Formula	Space group	Case	Method	Remark	Result	measured
LaAl2Ge2	P-3m1	-1.5% biaxial strain in the (0001) plane	PET-MAD-S 1.6 (machine-learned potential)	-	lowest zone-center optical phonon frequency (negative if imaginary) 95.75 cm-1	-
NbTi2VS8	P2/m, monoclinic	-	SevenNet-0 (machine-learned potential)	-	incompressibility 43 GPa	-
NiAs-type CrTe	P63/mmc	-	PBE	-	length of lattice vector a 4.117 Å; unit-cell edge length c 6.262 Å; ρ_calc 6.490 g cm⁻³; average distance from each atom to its closest neighbor 2.846 Å; minimum first-shell distance around Cr 2.846 Å; distance from Cr to its farthest first-shell neighbor 3.131 Å	a = 3.989, c = 6.224 Å (hexagonal pyrrhotite structure)
LiCH3O3	Pna2_1, orthorhombic	ε_biax = -1.5% in the (001) plane	optB88-vdW	doubtful	directional harmonic mean hole mass ⟨1/mh*⟩⁻¹ 4.886 m_e	-
InY2AlN4	P3m1	-0.5% biaxial strain in the (0001) plane	CHGNet 0.3.0 (machine-learned potential)	-	strain energy per atom 0.350 meV atom⁻¹; avg. in-plane stress (+ = tension) -0.725 GPa	-
ZnGa6SiN8	P-42m, tetragonal	+1.2% shear deformation between [110] and [001]	GFN1-xTB (tight binding)	-	strain energy per atom 0.338 meV atom⁻¹; τ_shear 0.714 GPa	-
MgCaAl4O8	F-43m, cubic	-	PBEsol	doubtful	directional harmonic mean hole mass ⟨1/mh*⟩⁻¹ 3.568 m_e	-
Zr2SnPtS8	C2/m, monoclinic	-	r²SCAN	-	calculated lowest direct band-gap energy E_dir 0.935 eV	-
YScGa2N4	Cm	-	LDA	-	calculated band gap 1.34 eV	-
PbSnSTe	R3m, rhombohedral	ε_biax = -0.5% in the (0001) plane	PBEsol	-	length of lattice vector a 4.291 Å; unit-cell edge length c 21.15 Å; ρ_calc 7.174 g cm⁻³; average distance from each atom to its closest neighbor 2.971 Å; minimum first-shell distance around Sn 2.897 Å; distance from Sn to its farthest first-shell neighbor 3.118 Å	-
NiSi	Pmmn	+2.4% biaxial strain in the (010) plane	LDA	-	atomic volume 11.1 Å³/atom	unstrained NiSi (Pnma): volume = 12.09 Å³/atom (diffraction)
NaLiLu2O4	I-4m2, tetragonal	-	PBEsol	-	atomic volume 11.9 Å³/atom	-